Calculated properties

At the vdW-DF2 level, B11 CuTi shows a D(E<sub>F</sub>) of 0.618 states/eV per atom and a mean magnitude of the group velocity on the Fermi surface of 3.814 10⁵ m/s.
When unstrained Sb2Se2Te (R3m) is measured, the volume is 28.79 Å³/atom (diffraction). According to DFT-LDA, Sb<sub>2</sub>Se<sub>2</sub>Te [R-3m] ((0001) biaxial strain, ε = +1%) has a volume of 27.2 A^3/atom.